MoCoGe in Pnma by PET-MAD-S 1.6 (machine-learned potential) → V/N 13 Å^3/atom
Mo2Nb2CN3 in P3m1, #156, under 1.5 GPa pressure by PBEsol → V/N 10 Å^3/atom
Ti2PSb in P63/mmc, #194 by HSE12s → V/N 18 Å^3/atom
WHf3 in Immm, #71 by PET-OMat-S (machine-learned potential) → V/N 21 Å^3/atom
Fe3CoPdMn in P3m1, at 20 GPa by PBEsol → V/N 11 Å^3/atom
silver copper sulfide in Pnma, #62 by PBEsol → V/N 17 Å^3/atom; vs expt.: AgCuS (Pmc21): volume = 17.63 Å³/atom (120 K, diffraction)
NbSn2Se2Te4 in P3m1, #156 by rev-vdW-DF2 → V/N 28 Å^3/atom
Ga7N6Sb in R3m, #160 by PET-OMat-S (machine-learned potential) → V/N 15 Å^3/atom
PbBe3S4 in P-43m, #215 by PBEsol+D3(BJ) → V/N 18 Å^3/atom
PbIr2B2 in I4/mmm, #139 by LDA → V/N 14 Å^3/atom
NiVZr2Ge2 in P-4m2, #115 by MACE-MPA-0 (machine-learned potential) → V/N 17 Å^3/atom
MnNa2S2 in Ibam, #72 by r²SCAN (remark: not the ground state) → V/N 22 Å^3/atom
AuSrAs in P-6m2, #187, +1.2% isotropic strain within the (0001) plane by HSE03+SOC → V/N 25 Å^3/atom
MoNb3N3 in Immm, #71 by SevenNet-l3i5 (machine-learned potential) → V/N 12 Å^3/atom
Ag2SbGaSe4 in Ama2 by MACE-MPA-0 (machine-learned potential) → V/N 29 Å^3/atom
C6H4ClNO2 in P1, #1, under 6 GPa pressure by HSE06+D3(BJ) → V/N 9 Å^3/atom; vs expt.: C6H4ClNO2 (P1) at ambient pressure: volume = 11.08 Å³/atom (90 K, diffraction)
Ni2PdPt3Fe6 in P4/mmm, #123 by r²SCAN → V/N 13 Å^3/atom
Sc6TeSe in Amm2, #38 by PBEsol → V/N 22 Å^3/atom
L10 CoPt by LDA (remark: not the ground state) → V/N 12 Å^3/atom; vs expt.: volume = 13.34 Å³/atom (diffraction)
AgNiCo8 in P3m1, #156, +3% isotropic strain within the (11-20) plane by EAM (force field) → V/N 12 Å^3/atom
ZrCoSi in Pnma, +1.2% biaxial strain in the (010) plane by r²SCAN → V/N 15 Å^3/atom
PdNb5TiTa in Immm, #71, uniaxial strain ∥ [100]: +1.2% by r²SCAN → V/N 17 Å^3/atom
La2Te2HF in P-6m2 by PET-MAD-S 1.6+D3(BJ) (machine-learned potential) → V/N 23 Å^3/atom
AgHgF5 in Immm by SevenNet-0 (machine-learned potential) (remark: doubtful: it relaxed to a cell whose proportions differ from the given one's by over 8%) → V/N 17 Å^3/atom
Mn6Te5S in R3, #146, uniaxial strain ∥ [11-20]: +0.8% by PET-OMat-S (machine-learned potential) → V/N 22 Å^3/atom
Ga7NP6 in I-4m2 by PBEsol → V/N 19 Å^3/atom
Fe6MnGe6 in P6/mmm, #191, uniaxial strain ∥ [11-20]: -1% by r²SCAN → V/N 13 Å^3/atom
ZnAl2Se4 in R-3m, +2% biaxial strain in the (0001) plane by HSE06+D3 → V/N 24 Å^3/atom; vs expt.: unstrained ZnAl2Se4 (I-4): volume = 23.58 Å³/atom (diffraction)
Al3GaSbAs3 in P3m1, #156, +2.4% isotropic strain within the (0001) plane by MACE-MPA-0 (machine-learned potential) → V/N 26 Å^3/atom
Cu2Cr in I4/mmm, #139 by HSE06 (remark: not the ground state; doubtful) → V/N 12 Å^3/atom
HgPb5Se6 in C2/m, #12, +1.5% isotropic strain within the (001) plane by GFN1-xTB (tight binding) → V/N 26 Å^3/atom
MnBPb in P21/m, #11, parallel spins by PBEsol → V/N 15 Å^3/atom